First-principles data

EAM (force field) run on AuTiZr2 in P4/mmm (remark: without LO-TO splitting) finished: maximum zone-center phonon frequency (no LO-TO splitting) = 231 1/cm
DFT-LDA run on Pd3FeZn2 in P4/mmm finished: net magnetization = 0.54 μ_B/atom
AM05 run on Cu2BaP4 in Fddd (remark: doubtful: it includes the strain energy of another functional's geometry) finished: E_form = -0.28 eV/atom
Stillinger-Weber (force field) run on CdHg2ZnTe2S2 in Cm finished: atomic volume = 27.7 A^3/atom
rVV10 run on Nb2S in P4/nmm, ε = +3% along [110], all other strain components zero (remark: without LO-TO splitting) finished: maximum zone-center phonon frequency (no LO-TO splitting) = 299 1/cm
HISS run on SbNS2Cl6 in Immm finished: calculated minimum direct band gap = 3.529 eV
HSE06 hybrid DFT run on FrRbSe2S2 in C2/m (remark: doubtful: it includes the strain energy of another functional's geometry) finished: E_form = -0.52 eV/atom
HSE06 hybrid DFT run on WNb in Fd-3m, uniaxial strain ∥ [001]: -1% finished: calculated energy band gap = 0.00 eV
r2SCAN meta-GGA run on InV3C2 in P63/mmc finished: bulk resistivity at room temperature = 30.1 micro-ohm cm
PET-OMat-S (machine-learned potential) run on potassium hexafluoroarsenate (KAsF6) in R-3, uniaxial strain ∥ [0001]: +3% finished: atomic volume = 15.6 A^3/atom [observed: unstrained KAsF6 (R-3): volume 14.17 Å³/atom (291 K, diffraction)]
PET-OMat-S (machine-learned potential) run on CdSc2 in Cmcm finished: modulus of rigidity (Hill average) = 26.48 GPa, Hill Young's modulus E_H = 69.28 GPa, polycrystalline Poisson's ratio ν (Hill average) = 0.308, polycrystalline longitudinal sound velocity = 4.434 km s⁻¹, polycrystalline transverse sound velocity = 2.334 km s⁻¹, Debye temperature Θ_D from the average sound velocity = 273.1 K
PET-OMat-S (machine-learned potential) run on Cd4SbAsBr2 in I-4 finished: bulk modulus B = 24 GPa
SevenNet-l3i5 (machine-learned potential) run on CuMn4Zr in F-43m finished: polycrystalline Poisson's ratio ν (Hill average) = 0.365, polycrystalline longitudinal sound velocity = 5.816 km s⁻¹, polycrystalline transverse sound velocity = 2.685 km s⁻¹, Debye temperature Θ_D from the average sound velocity = 387.4 K
PBEsol+D3(BJ) run on MgHgO2 in R-3m finished: electron band mass = 0.40 m_e
vdW-DF2 run on TiZn2Si in P4/mmm finished: near-Fermi-level density of states (DOS, window half-width ≈ 0.2 eV) = 0.395 states/eV per atom, average v_F = 5.252 10⁵ m/s, isotropically averaged Drude plasma energy = 4.879 eV, basal-plane Drude plasma energy ħω_p = 5.098 eV, ħω_p,c = 4.409 eV, product of resistivity and electron mean free path, averaged over directions = 14.50 10⁻¹⁶ Ω m²
PBE0+SOC run on baddeleyite-type TaNO, (010) biaxial strain, ε_∥ = +1.6%, ε_⊥ = 0 finished: calculated energy band gap = 3.87 eV [observed: unstrained TaNO (P21/c): band gap 2.25 eV (powder, optical)]
r2SCAN meta-GGA run on RuTiO3 in R-3 finished: lowest q = 0 optical phonon frequency ν_opt (minus sign if imaginary) = 173.4 1/cm
r2SCAN+D3(BJ) run on Mo2SSe2Te in R3m, under biaxial strain of +2.4% in the (0001) plane (remark: without LO-TO splitting) finished: maximum zone-center phonon frequency (no LO-TO splitting) = 418 1/cm
AM05 run on barium thioaluminate (BaAl2S4) in Cccm (remark: doubtful: it includes the strain energy of another functional's geometry) finished: E_form = -1.43 eV/atom
rev-vdW-DF2 run on InGa3AlN5 in R3m finished: hole effective mass m_h* harmonically averaged over directions = 0.495 m_e
PET-OMAD-S (machine-learned potential) run on TlCs4I4Cl in I4, uniaxial strain ∥ [100]: -1.6% (remark: without LO-TO splitting) finished: maximum zone-center phonon frequency (no LO-TO splitting) = 111 1/cm
HSE06 hybrid DFT run on molybdenum mononitride (MoN) in P63/mmc, under biaxial strain of +2.4% in the (10-10) plane finished: lowest q = 0 optical phonon frequency ν_opt (minus sign if imaginary) = 105.1 1/cm
HSE06+D3 run on boron iodide (BI3) in P63/m, pressure: 8 GPa finished: ΔV/V_0 = -38.13 %
mBEEF run on CsRbSi2H4 in P1 finished: calculated energy band gap = 2.58 eV
GGA-PBEsol run on ZrScN2 in R-3m finished: atomic volume = 11.5 A^3/atom
GGA-PBEsol run on Ag5Sn in R32, +3.6% biaxial strain in the (10-10) plane, other dimensions held finished: lowest q = 0 optical phonon frequency ν_opt (minus sign if imaginary) = 51.44 1/cm
MACE-MPA-0 (machine-learned potential) run on Al2In3P2As3 in R3m finished: modulus of rigidity (Hill average) = 26.77 GPa, Hill Young's modulus E_H = 70.87 GPa, C11 = 112.2 GPa, C12 = 49.73 GPa, C13 = 39.35 GPa, C33 = 121.9 GPa
optB88-vdW run on Zr2AlC in R3m, on the lattice of Ti2AlC finished: near-Fermi-level density of states (DOS, window half-width ≈ 0.2 eV) = 0.681 states/eV per atom, average v_F = 3.112 10⁵ m/s
TM run on In5Ti3 in Pmmm finished: near-Fermi-level density of states (DOS, window half-width ≈ 0.2 eV) = 0.599 states/eV per atom
PET-OMat-S (machine-learned potential) run on GaAl2PdSr2 in P-6m2 finished: Debye temperature Θ_D from the average sound velocity = 253.2 K
WC run on VCo in Pm-3m finished: near-Fermi-level density of states (DOS, window half-width ≈ 0.2 eV) = 1.043 states/eV per atom, average v_F = 2.586 10⁵ m/s, spin polarization near the Fermi level = 71.46 %, maximum site-projected spin moment = 1.230 μ_B
WC run on L21 GaCo2Ta, (001) biaxial strain, ε_∥ = -3.6%, ε_⊥ = 0 finished: net magnetization = 0.44 μ_B/atom